Computed values

[r2SCAN+SOC] ZrCu2Hg (Fm-3m): volume per atom = 16 Å³ per atom
[DFT (r2SCAN)] InBNP (P3m1), P = 7.5 GPa: volume per atom = 13 Å³ per atom
[optB88-vdW] cubic YOF (F-43m): volume per atom = 13 Å³ per atom; vs experiment: YOF (R-3m): volume 13.10 Å³/atom (diffraction)
[DFT (r2SCAN)] In6As5Sb (P3m1): volume per atom = 30 Å³ per atom
[DFT (LDA)] Ba2MgCd3Ge4 (C222): volume per atom = 23 Å³ per atom
[HSE12] Ti2Sn (P63/mmc), -1.5% biaxial strain in the (0001) plane: volume per atom = 17 Å³ per atom; vs experiment: unstrained Ti2Sn (P63/mmc): volume 17.81 Å³/atom (diffraction)
[DFT (PBEsol)] NiCu2In4 (R-3m), +2% (0001) biaxial strain: volume per atom = 19 Å³ per atom
[rSCAN] Ga2S2Se (Cc), -3% (001) biaxial strain: volume per atom = 22 Å³ per atom
[r2SCAN-L] MoNiSi2 (P4/nmm): volume per atom = 13 Å³ per atom
[DFT (r2SCAN)] Ag5Sn (R32), +3.6% (10-10) biaxial strain: volume per atom = 19 Å³ per atom
[MACE-MPA-0 (machine-learned potential)] Ga4In2PSb5 (P3m1), -1.2% (11-20) biaxial strain: volume per atom = 30 Å³ per atom
[DFT (PBEsol)] MoO3 (P63), -2.4% (10-10) biaxial strain: volume per atom = 12 Å³ per atom; vs experiment: unstrained MoO3 (Pnma): volume 12.68 Å³/atom (diffraction)
[PET-OMat-S (machine-learned potential)] Ni5Au (P4/mmm): volume per atom = 12 Å³ per atom
[N12] In4GaAs3Sb2 (R3m): volume per atom = 30 Å³ per atom
[PET-OMat-S (machine-learned potential)] CsAuTe2Se (C2/c): volume per atom = 40 Å³ per atom
[GFN1-xTB (tight binding)] Sn4SiGe5 (Cm): volume per atom = 27 Å³ per atom
[BEEF-vdW] MgGa2Se2Te2 (C2): volume per atom = 30 Å³ per atom
[PET-MAD-S 1.6 (machine-learned potential)] V3Ru (Fm-3m): volume per atom = 13 Å³ per atom
[DFT (LDA)] Zr2CO (Pmma): volume per atom = 12 Å³ per atom
[vdW-DF-cx] HfSnS4 (P-3m1), +0.5% (0001) biaxial strain: volume per atom = 22 Å³ per atom
[DFT (r2SCAN)] MgZnTe2 (Pmn21): volume per atom = 31 Å³ per atom
[DFT (LDA)] RuRh2Al3 (P4/mmm): volume per atom = 13 Å³ per atom
[HISS] Co2Sn3 (P-3m1): volume per atom = 17 Å³ per atom
[PET-OMAD-S (machine-learned potential)] In3Ga2Sb5 (R3m): volume per atom = 32 Å³ per atom